Calculated properties

hexagonal Co₂MoVP₄ (cobalt molybdenum vanadium phosphide) (P-6m2, No. 187), under uniaxial strain of +3% in the [0001] direction; LDA; mean transverse strain: -0.991 %
hexagonal NaO (sodium oxide) (P-62m, No. 189); PBE; mean electron mass: 0.74 m_e
B1 KI; PET-OMAD-S (machine-learned potential); volume: 43.0 Å³/atom; vs expt.: volume 44.09 Å³/atom (diffraction)
trigonal LaCuCr₃O₈ (lanthanum copper chromium oxide) (P3m1, No. 156); PBE+U; volume: 12.6 Å³/atom
tetragonal Ba₂SnTiO₆ (barium tin titanium oxide) (P4/mmm, No. 123), (001) plane strained biaxially by +3%; PBE; lattice constant a: 5.977 Å; lattice constant c: 4.047 Å; density: 6.170 g/cm³; mean distance to the nearest neighbour: 2.216 Å; shortest distance from Ti to its first shell of neighbours: 2.024 Å; longest distance from Ti to its first shell of neighbours: 2.054 Å
NiAs-type RhBi (P63/mmc), on the lattice of NiBi; PBE; mean distance to the nearest neighbour: 2.683 Å; mean distance from the Rh site to its 8 nearest neighbours: 2.713 Å
orthorhombic Fe-Co-Pt-Ni compound FeCoPtNi (Pmmm, No. 47), (001) plane strained biaxially by -1.6%; SevenNet-l3i5 (machine-learned potential); volume: 12.0 Å³/atom
SnPb4C3Ge2 (P3m1); PET-MAD-S 1.6 (machine-learned potential); energy of formation: 1.04 eV/atom